Simulation summary

compound, space group, case, expt., functional, result
2H delafossite CuAlO2, -, -1% equibiaxial strain in (0001), unstrained CuAlO2 (P63/mmc): volume = 9.99 Å³/atom (diffraction), DFT-PBEsol, average volume per atom 9.8 Å3/atom
Eu3Ir4Pb4, "I-43m, cubic", -, -, PBE+U, "calculated E_CBM − E_VBM over the mesh k-points only (may exceed the true E_g, taken as 0 if below 0.1 eV) 0.00 eV"
B20 CoSi, -, "ε_[110] = -1.5%, uniaxial", -, DFT-PBEsol, average volume per atom 10.5 Å3/atom
CuAu-ordered In0.5Ga0.5Sb, "P-4m2, tetragonal", "ε_[100] = -1.2%, uniaxial", -, DFT-PBEsol, frequency of the lowest Γ-point optical mode (negative values denote imaginary frequencies) 40.61 1/cm
FeNiBP, "Pm, monoclinic", under 2 GPa, -, DFT (LDA), calculated energy gap 0.00 eV
BiSbSeTe2, -, "two-dimensional (2D) nanosheet, uniaxial ε = -1.5% along the shortest lattice translation", -, DFT-PBEsol, in-plane transverse strain 0.355 %
Sr2SnZrO6, "Pmm2, orthorhombic", under 8 GPa, -, DFT-PBEsol, m_e* 0.33 m0
ZrSnSe4, -, two-dimensional (2D) nanosheet, -, DFT-r2SCAN, WF 6.04 eV